DFT results

DFT (r2SCAN) predicts that CsAgO (I4/mmm) has a volume of 27.2 A^3/atom. Experimentally, CsAgO (I4/mmm) has a volume of 26.96 Å³/atom (diffraction).

DFT (PBEsol) gives Y4Rh2Au (R-3m) a volume of 22.7 A^3/atom.

DFT (r2SCAN) gives MgLa2Ni4Ge3 (P-4m2) a cell parameter a of 4.180 Å and a c lattice constant of 9.972 Å.

DFT (r2SCAN) gives a (001)-oriented surface of LaPtGe2 (Cmcm) (6.6 Å thick film) a surface energy per unit area of 1.08 J m-2.

DFT (PBEsol) gives a (010)-oriented surface of Ni7In3 (C2/m) (5.7 Å thick film) a WF of 4.57 eV.

hybrid DFT (HSE06) gives a (010)-oriented surface of MgY2F8 (C2/m) (10.5 Å thick film) a calculated band gap of 8.26 eV.

hybrid DFT (HSE06) gives a (001)-oriented surface of potassium dithiomolybdate (C2/c) (8.2 Å thick film) a calculated band gap of 3.52 eV.

hybrid DFT (HSE06) gives a thin (001)-oriented layer of NdTeCl (ca. 8 Å thick) (remark: doubtful: this k-mesh is coarse for a metal) a VBM depth below vacuum of 6.41 eV.

WC predicts that the (110) surface of Y3Zn2Ga (P4/mmm) (5.0 Å film) has a calculated band gap of 0.00 eV.

TM predicts that a (001)-oriented surface of BaMgAg (Pnma) (17.9 Å thick film) has a WF of 2.31 eV.

hybrid DFT (HSE06) predicts that a two-dimensional (2D) nanosheet of Mn2NiO8 (P-3) (2L) has an electron affinity of 6.86 eV.

hybrid DFT (HSE06) gives Cd substituting for In in Zr5InPb3 (P63/mcm) (1 in 4) a substitution energy of 0.48 eV.

MACE-MPA-0 (machine-learned potential) predicts that a (100)-oriented surface of Ta2AlO6 (P42/mnm) (7.0 Å thick film) has a surface energy per unit area of 1.02 J m-2.

DFT (PBEsol) predicts that a neutral aluminum-on-phosphorus antisite defect (Al_P) (next to 1 Al and 3 In) in InAlPAs (R3m) (supercell of 32 atoms) has a calculated gap between the highest occupied and lowest unoccupied levels of 0.000 eV.

hybrid DFT (HSE06) gives CaPb2Te3 (P-3m1) a volume of 34.1 A^3/atom.

DFT (r2SCAN) gives PtBi2 (P-3m1) a N(E) within ~0.4 eV of E_F of 0.557 states/eV per atom.

BLYP predicts that LMP (Cmcm) (remark: not the ground state) has a highest spin magnetic moment among all atomic sites of 4.500 Bohr magnetons. In experiments on LiMnPO4 (olivine, Pnma), the ordered moment is 5.2 μB (for Mn, neutron diffraction).

hybrid DFT (HSE06) gives a neutral copper-on-tin antisite defect (Cu_Sn) (site 2 of 5) in AuCu5Sn5Bi (P1) (supercell of 24 atoms) a N(E) within ~0.4 eV of E_F of 0.304 states/eV per atom.

hybrid DFT (HSE06) predicts that a nitrogen substitutional on oxygen (N_O) (site 1 of 2) in Nb4O5 (P42/nmc) (2.5% N doping) has a N(E) within ~0.4 eV of E_F of 0.184 states/eV per atom.

SevenNet-l3i5 (machine-learned potential) predicts that Sc3Te (Cmcm) has a volume of 24.2 A^3/atom.

HISS predicts that bismuth trioxide (Pbcn) has a calculated E_g^dir of 3.586 eV. In the lab, Bi2O3 (β, tetragonal, P-421c) shows a band gap of 2.58 eV.

PET-OMat-S (machine-learned potential) predicts that a neutral zinc vacancy (V_Zn) in RuNi6Zn (P4/mmm) (32-site supercell, all Δμ = 0 relative to the elemental phases) has a formation enthalpy of 2.16 eV.

r2SCAN+SOC predicts that a neutral gallium vacancy (V_Ga) in ZrIn2Ga (P4/mmm) (32-site supercell, all Δμ = 0 relative to the elemental phases) (remark: doubtful: it includes the strain energy of another functional's geometry) has a formation enthalpy of 0.63 eV.

DFT (r2SCAN) gives SbFeO2F2 (C2/c) a highest spin magnetic moment among all atomic sites of 4.075 Bohr magnetons.

DFT (r2SCAN) predicts that La5PtZn4 (P4/mmm) has a cell parameter a of 3.740 Å, a c lattice constant of 18.64 Å, a mass density of 7.332 g/cm^3, a nearest-neighbor distance averaged over all atoms of 3.208 Å and a shortest interatomic distance of 3.163 Å.

DFT (LDA) predicts that a (100)-oriented surface of ScCo4Sb2 (P42/mnm) (7.3 Å thick film) has a magnetic moment per atom of 0.83 μB per atom.

DFT (r2SCAN) predicts that a neutral antimony vacancy (V_Sb) (next to 1 Ga and 3 In) in In4GaAl3Sb8 (R3m) (supercell of 32 atoms) has a mean radial displacement of the defect's first coordination shell (positive outward) of -0.201 Å and a max. displacement of host atoms of 0.358 Å.

DFT (r2SCAN) gives Hf substituting for Ta in Mg3TaPd4 (P4/mmm) (1 in 4) a N(E) within ~0.4 eV of E_F of 0.418 states/eV per atom.

DFT (r2SCAN) predicts that a tellurium substitutional on selenium (Te_Se) in TiSnS3Se (Imm2) (1 of 6 replaced) has a N(E) within ~0.4 eV of E_F of 0.158 states/eV per atom.

MACE-MPA-0 (machine-learned potential) gives Hf2Ni2Sn (P42/mnm) a formation energy from the elements of -0.57 eV atom⁻¹.

DFT (PBEsol) predicts that a (001)-oriented surface of BaPt4B4 (I4/m) (5.3 Å thick film) has a N(E) within ~0.2 eV of E_F of 0.490 states/eV per atom.

hybrid DFT (HSE06) predicts that Hg2Zn4SeTe5 (P3m1) has a cell parameter a of 4.389 Å and a c lattice constant of 21.65 Å.